Simulation summary

B2 RhAl (Pm-3m)
functional: BLYP
mean atomic volume: 14.0 Å³ per atom

ErPt2 (Fd-3m)
functional: PBE
mean atomic volume: 18.7 Å³ per atom
measured: volume = 18.11 Å³/atom (diffraction)

chalcopyrite copper gallium ditelluride
functional: MS2
mean atomic volume: 26.7 Å³ per atom

n = 2 Ruddlesden–Popper Ti₂Sr₃O₇
functional: rev-vdW-DF2
mean atomic volume: 12.9 Å³ per atom
measured: volume = 12.92 Å³/atom (diffraction)

C15 ZrMo2 (Fd-3m)
functional: PBEsol
mean atomic volume: 17.8 Å³ per atom
measured: volume = 18.36 Å³/atom (diffraction)

L12 In₃Yb
functional: PBEsol
mean atomic volume: 23.6 Å³ per atom
measured: volume = 24.51 Å³/atom (diffraction)

D022 Ni₃V
functional: r2SCAN
mean atomic volume: 10.9 Å³ per atom
measured: volume = 11.14 Å³/atom (diffraction)

orthorhombic lanthanum gallium oxide (Pnma)
functional: LDA
mean atomic volume: 11.4 Å³ per atom
measured: volume = 11.78 Å³/atom (diffraction)

lithium tetrahydroborate (Pnma)
functional: r2SCAN+rVV10
mean atomic volume: 8.3 Å³ per atom

Cu₂Mg (Fd3̄m)
functional: r2SCAN, at 300 K with vibrations
mean atomic volume: 14.3 Å³ per atom
measured: volume = 14.42 Å³/atom (diffraction)

FeCo₂Si (Fm3̄m)
functional: PBEsol
mean atomic volume: 10.7 Å³ per atom

Ga₄Pb₄GeS₁₂ (P4̄2₁c)
functional: HSE06
mean atomic volume: 24.6 Å³ per atom
measured: volume = 23.43 Å³/atom (293 K, diffraction)

Rh₃Sc (Pm3̄m)
functional: BEEF-vdW
mean atomic volume: 15.3 Å³ per atom
measured: volume = 14.93 Å³/atom (diffraction)

low-temperature germanium(IV) sulfide (Fdd2)
functional: vdW-DF3-opt2
mean atomic volume: 25.2 Å³ per atom
measured: volume = 24.82 Å³/atom (diffraction)

ottemannite ditin trisulfide (Pnma)
functional: LDA
mean atomic volume: 22.0 Å³ per atom
measured: volume = 23.28 Å³/atom (diffraction)

Al₂NiY (Cmcm)
functional: BEEF-vdW
mean atomic volume: 18.0 Å³ per atom

bismuth telluride iodide (P3m1)
functional: PBE0
mean atomic volume: 41.1 Å³ per atom

AlSc₂ (P6₃/mmc)
functional: RPBE
mean atomic volume: 22.0 Å³ per atom

c-trizirconium tetranitride
functional: BEEF-vdW
mean atomic volume: 11.2 Å³ per atom
measured: volume = 10.94 Å³/atom (diffraction)

calcium metagermanate perovskite (Pnma)
functional: HSE06+D3
mean atomic volume: 10.1 Å³ per atom
measured: volume = 10.32 Å³/atom (diffraction)

ytterbium hexaboride (Pm3̄m)
functional: r2SCAN
mean atomic volume: 9.9 Å³ per atom

CaTe₂O₅ (P2₁/c)
functional: PBEsol
mean atomic volume: 16.7 Å³ per atom
measured: volume = 16.87 Å³/atom (293 K, diffraction)

antimony arsenide (R3m)
functional: MS2
mean atomic volume: 25.1 Å³ per atom
measured: SbAs (R-3m): volume = 25.35 Å³/atom (diffraction)

B2 RuZr
functional: HSE06
mean atomic volume: 17.1 Å³ per atom
measured: volume = 17.21 Å³/atom (diffraction)

Tl2S (R3)
functional: PBE
mean atomic volume: 33.0 Å³ per atom
measured: volume = 28.91 Å³/atom (diffraction)

hexagonal MnPtGa (P63/mmc)
functional: r2SCAN
mean atomic volume: 15.1 Å³ per atom
measured: volume = 15.08 Å³/atom (diffraction)

NdB6 (Pm-3m)
functional: vdW-DF2
mean atomic volume: 10.3 Å³ per atom
measured: volume = 10.05 Å³/atom (diffraction)

beta-Na2S2 (P63/mmc)
functional: HSE06
mean atomic volume: 22.4 Å³ per atom
measured: Na2S2 (R-3m): volume = 26.23 Å³/atom (diffraction)

cubic dimagnesium germanide
functional: optB86b-vdW
mean atomic volume: 21.6 Å³ per atom

C14 Fe₂Nb
functional: vdW-DF3-opt2
mean atomic volume: 12.6 Å³ per atom

lithium nitrate (R3̄c)
functional: PBEsol
mean atomic volume: 9.5 Å³ per atom

BeAl6O10 (P21/c)
functional: r2SCAN
mean atomic volume: 8.7 Å³ per atom